Computed values

Ti2W3Ni [C2] by HSE06 hybrid DFT → V/N 15.4 Å^3/atom
GeCl3 [R-3] by HSE06+D3 → calculated lowest direct bandgap 4.892 eV, median optical excitation energy 10.28 eV
NpFe2Si2 [I4/mmm] by optB86b-vdW+SOC → electronic DOS in a window of about ±0.2 eV centered on the Fermi energy 1.580 states/eV per atom, highest spin magnetic moment among all atomic sites 2.494 μB, max. abs. orbital moment on a single atom 2.875 μB
Nb3W4Mo [P4/mmm] by r2SCAN meta-GGA (remark: doubtful: two programs disagree under PBEsol) → optical constant n at 589 nm 3.284, extinction coefficient at 589 nm 3.487
Mn3Cr5Fe3Si5 [R3m] by r2SCAN+rVV10 (remark: doubtful: the cells may be in different spin or electronic states, so their differences needn't come from the stated change) → electronic DOS in a window of about ±0.4 eV centered on the Fermi energy 0.572 states/eV per atom
Ti7W6O30 [P3] by DFT (PBEsol) → electronic DOS in a window of about ±0.4 eV centered on the Fermi energy 0.268 states/eV per atom
KMn2F7 [Cmmm] by r2SCAN+rVV10 → electronic DOS in a window of about ±0.2 eV centered on the Fermi energy 0.070 states/eV per atom, DOS spin polarization near EF 100 %, highest spin magnetic moment among all atomic sites 3.446 μB
BaPbHf2O6 [Pmm2] by DFT-LDA → calculated lowest direct bandgap 3.644 eV
Hf3ZrS8 [R-3m], uniaxial strain ε = +2.4% along [1-100] by r2SCAN+D3(BJ) → hole effective mass (harmonic mean over directions) 0.832 m_0, strain energy 5.467 meV/atom, uniaxial normal stress (compression negative) 3.260 GPa
AlB4N5 [I-4m2], -1.5% biaxial strain in the (100) plane, other dimensions held by LAK → hole effective mass (harmonic mean over directions) 0.943 m_0, strain energy 9.467 meV/atom, mean in-plane stress σ∥ (positive = tensile) -14.59 GPa
Mn2NiGe [P4/mmm] by DFT (PBEsol) → electronic DOS in a window of about ±0.2 eV centered on the Fermi energy 0.912 states/eV per atom, avg. Fermi velocity vF 2.026 10⁵ m/s, DOS spin polarization near EF 0.92 %, GH 89.06 GPa, Young's modulus (Voigt–Reuss–Hill average) 227.9 GPa, C11 235.1 GPa
AsFBr2 [Cm], lattice fixed to that of AsFCl2 by DD-RSH-CAM → calculated lowest direct bandgap 4.571 eV
BaCa3Zn2N2As2 [Pm] by DFT (PBEsol) → V/N 20.8 Å^3/atom
K4LiCuAsBi [Cm] by DFT (PBEsol) → V/N 31.4 Å^3/atom
Mo3Au5 [Pmm2] by PET-OMat-S (machine-learned potential) → bulk modulus 151 GPa
dolomite CaMgC2O6 [R-3], +0.8% uniaxial strain along [11-20] by HSE06 hybrid DFT → conduction-band effective mass 1.56 m_0
CuGaSe2 [P42/m] by HSE06 hybrid DFT → absorption edge at α = 10 μm⁻¹ 3.911 eV, reflectivity at 589 nm 14.55 %, optical constant n at 589 nm 2.234, extinction coefficient at 589 nm 0.000, optical constant n at 193 nm 2.570, extinction coefficient at 193 nm 1.354; vs experimental value: CuGaSe2 (chalcopyrite, I-42d): refractive index 2.8
BaAg2GeSe3S [Cm] by r2SCAN meta-GGA → V/N 26.1 Å^3/atom
MgZrF6 [P4/mmm], +2.4% biaxial strain in the (001) plane by SevenNet-0 (machine-learned potential) → V/N 17.9 Å^3/atom
Mg4IrPtAl2 [P-6m2], under biaxial strain of +2% in the (0001) plane by r2SCAN meta-GGA → lattice parameter a 4.409 angstrom, unit-cell edge length c 8.504 angstrom, density ρ 6.247 g/cm³, mean distance to the closest neighbouring atom 2.677 angstrom, d_min(Pt–first shell) 2.545 angstrom, maximum distance from Pt to its first-shell neighbors 2.545 angstrom
HfRuFeGe [F-43m] by r2SCAN+rVV10 → absorption edge at α = 10 μm⁻¹ 1.188 eV, reflectivity at 589 nm 53.52 %, optical constant n at 589 nm 5.393, extinction coefficient at 589 nm 2.353, optical constant n at 193 nm 1.811, extinction coefficient at 193 nm 2.946
Co4MgIn3 [P4/mmm] by r2SCAN meta-GGA → C33 218.5 GPa, C44 97.11 GPa, ν_VRH 0.262, longitudinal wave velocity of the polycrystalline aggregate 5.286 km s⁻¹, speed of sound (shear waves, polycrystal) 3.003 km s⁻¹, Debye temperature from elastic wave velocities 408.9 K
BaSr2FeO5 [Immm], spins ferromagnetic by DFT (PBEsol) (remark: doubtful: the k-mesh, or the interpolation on it, may be too coarse) → magnetic moment per atom 0.31 μB per atom
Ni3Sn4 [C2/m] by SevenNet-l3i5 (machine-learned potential) → V/N 18.2 Å^3/atom; vs experimental value: volume 17.86 Å³/atom (diffraction)
InTe (indium(II) telluride) [Fm-3m], uniaxial strain ε = -2% along [110] by HSE03 → calculated bandgap 0.00 eV; vs experimental value: unstrained InTe (I4/mcm): band gap 0.22 eV (polycrystal, optical absorption)
MgHg3Se4 [C2/m] by PET-OMAD-S (machine-learned potential) → formation enthalpy -0.37 eV atom⁻¹
Al4ZrHfO10 [Amm2] by SevenNet-l3i5 (machine-learned potential) → lowest zone-center optical phonon frequency (negative if imaginary) -101.6 cm⁻¹
HfTa3Nb2Ru6 [P4mm] by r2SCAN meta-GGA → formation enthalpy -0.40 eV atom⁻¹
TiNi5 [P6_3/mmc] by TM (remark: doubtful: it includes the strain energy of another functional's geometry) → relative total energy (Cmmm phase taken as zero) 116.1 meV/atom
Hg2PoTe [P4/mmm], uniaxial strain ε = +3% along [110] by DFT (PBEsol) (remark: doubtful) → strain energy 6.718 meV/atom
Cd4HgTe2Se3 [Cm] by r2SCAN meta-GGA → lattice parameter a 7.742 angstrom, unit-cell edge length b 4.470 angstrom, unit-cell edge length c 18.40 angstrom, density ρ 6.016 g/cm³, mean distance to the closest neighbouring atom 2.698 angstrom, β angle of the conventional unit cell 98.06 deg
YbMnIn5 [P4/mmm] by LAK → V/N 25.9 Å^3/atom